Computed values

crystal & symmetry & system & observed & method & remark & result \\
\hline
orthorhombic MgZnO$_2$ & Pmc2$_1$ & -1% uniaxial strain along [100] & - & rigid-ion Morse (force field) & - & lowest zone-center optical phonon frequency (negative if imaginary) 93.37 cm^-1 \\
PdNiSi4 & R-3m & - & - & PET-OMat-S (machine-learned potential) & doubtful: it relaxed to a cell whose proportions differ from the given one's by over 8% & formation energy per atom -0.26 eV atom⁻¹ \\
rhombohedral Ba$_3$Sn$_3$SiGe$_2$ & R32 & - & - & PBE & - & formation energy per atom -0.45 eV atom⁻¹ \\
spinel CdAl2O4 & Fd-3m & - & - & revPBE & without LO-TO splitting & highest optical phonon frequency at Γ 735 cm^-1 \\
tetragonal KCdBi & P4/nmm & on the lattice of KMgBi & - & SevenNet-0 (machine-learned potential) & - & lowest zone-center optical phonon frequency (negative if imaginary) 20.69 cm^-1 \\
tetragonal Bi$_2$O$_2$S & I4/mmm & - & - & MACE-MPA-0 (machine-learned potential) & - & elastic stiffness coefficient c$_{11}$ 164.7 GPa; elastic stiffness coefficient c$_{12}$ 76.74 GPa; elastic stiffness coefficient c$_{13}$ 48.79 GPa; elastic stiffness coefficient c$_{33}$ 152.5 GPa; elastic stiffness coefficient c$_{44}$ -12.12 GPa \\
tetragonal Ba$_2$SrTi$_3$O$_9$ & P4mm & -2.4% biaxial strain in the (001) plane & - & rigid-ion Morse (force field) & doubtful & strain energy per atom 11.00 meV atom⁻¹; ⟨σ$_∥$⟩ (tension positive) -6.089 GPa \\
hexagonal CuTe & P6$_3$/mmc & at 2.5 GPa & - & r2SCAN+rVV10 & - & average DOS within approximately ±0.4 eV of the Fermi level 0.307 states/eV per atom \\
tetragonal BiAsSe$_4$ & I4$_1$/a & - & - & PBEsol & - & average DOS within approximately ±0.4 eV of the Fermi level 0.493 states/eV per atom \\
trigonal Lu$_2$ScIn$_9$ & P$\bar{3}$m1 & -1.6% biaxial strain in the (11-20) plane & - & PBE & - & cell parameter a 6.420 Å; c-axis length 7.872 Å; crystal density 8.315 g/cc; mean nearest-neighbor separation 3.189 Å; shortest bond length from In to its first coordination sphere 3.173 Å; maximum first-shell bond length around indium 3.311 Å \\
rhombohedral CsKClI & R3m & +3.38% shear strain between [1-100] and [0001] & - & PBE & without LO-TO splitting & highest optical phonon frequency at Γ 116 cm^-1 \\
quartz (SiO$_2$) & P3$_2$21 & - & - & PBE & - & lowest zone-center optical phonon frequency (negative if imaginary) 112.5 cm^-1 \\
monoclinic PtPdGeSi & Pm & - & - & PBE & - & average DOS within approximately ±0.2 eV of the Fermi level 0.265 states/eV per atom \\
Bi$_2$Te$_2$Se & - & free-standing 2D crystal & - & LDA+SOC & - & calculated E$_{gap}$ 0.34 eV \\
tetragonal Ca$_2$CuNiO$_6$ & P4/mmm & - & - & PBE & - & calculated E$_{gap}$ 0.00 eV \\
tetragonal Ca$_2$AlTaO$_6$ & P4/mmm & - & - & vdW-DF-cx & - & calculated smallest valence-to-conduction band gap at the same k-point 2.168 eV \\
rhombohedral AlBN$_2$ & R3m & - & - & LDA & - & formation energy per atom -1.54 eV atom⁻¹ \\
monoclinic ZrSiO$_4$ & P2$_1$/c & - & ZrSiO4 (phase not stated): band gap 6.5 eV & PBEsol & - & calculated E$_{gap}$ 2.57 eV \\
rhombohedral K$_3$SbS$_3$ & R3c & - & - & PBEsol & - & crystal density 2.732 g/cc; mean nearest-neighbor separation 2.731 Å; cell parameter a 12.50 Å; c-axis length 9.035 Å; avg. NN distance at the K site (3 neighbors) 3.141 Å \\
fcc Pb & - & at 1 GPa & Pb (Fm-3m) at ambient pressure: volume 30.33 Å³/atom (diffraction) & PBEsol & - & V/N 29.5 Å³ per atom \\
cubic MnTe$_2$ & Pa$\bar{3}$ & - & volume 27.89 Å³/atom (diffraction) & PBE & - & V/N 24.8 Å³ per atom \\
orthorhombic ZrTa$_2$TiSi$_4$ & Pmm2 & - & - & PBEsol & - & V/N 15.6 Å³ per atom \\
HfWO5 & Pmn21 & - & - & PBE & - & V/N 14.5 Å³ per atom \\
monoclinic SbBO$_3$ & P2$_1$/m & - & - & PBE & without LO-TO splitting & highest optical phonon frequency at Γ 1198 cm^-1 \\